{"compound": "FePdCo2", "space_group": "P4/mmm", "method": "EAM (force field)", "cell volume per atom [A^3/atom]": 12.4}
{"compound": "Pb₃S₂Se", "space_group": "P3̄m1", "method": "LDA", "cell volume per atom [A^3/atom]": 25.3}
{"compound": "Li₄O₆TaY", "space_group": "C2", "system": "+2.4% [100] uniaxial strain", "method": "SevenNet-0 (machine-learned potential)", "cell volume per atom [A^3/atom]": 10.7}
{"compound": "AlO₃Ti", "space_group": "R3c", "method": "PBEsol", "cell volume per atom [A^3/atom]": 9.5}
{"compound": "NNb", "space_group": "Fm3̄m", "measured": "volume 10.50 Å³/atom (diffraction)", "method": "r2SCAN", "cell volume per atom [A^3/atom]": 11.0}
{"compound": "TaMoSn2S8", "space_group": "Pmm2", "system": "+1% biaxial strain in the (010) plane", "method": "PBE+D3(BJ)", "cell volume per atom [A^3/atom]": 20.8}
{"compound": "CrO₄RbSb", "space_group": "R3̄", "method": "PBE+U", "cell volume per atom [A^3/atom]": 17.8}
{"compound": "Fe₄InNaO₈", "space_group": "F4̄3m", "method": "MACE-MPA-0 (machine-learned potential)", "remark": "not the ground state", "cell volume per atom [A^3/atom]": 12.1}
{"compound": "FeNbO₂Se₂", "space_group": "Cmmm", "method": "CHGNet 0.3.0 (machine-learned potential)", "remark": "not the ground state", "cell volume per atom [A^3/atom]": 16.4}
{"compound": "C₂Mn₆PtRu", "space_group": "P4/mmm", "method": "SevenNet-l3i5 (machine-learned potential)", "cell volume per atom [A^3/atom]": 11.8}
{"compound": "CoNiB2", "space_group": "Pmn21", "method": "PET-OMat-S (machine-learned potential)", "cell volume per atom [A^3/atom]": 7.9}
{"compound": "CNTaW", "space_group": "R3m", "method": "PBEsol", "cell volume per atom [A^3/atom]": 10.7}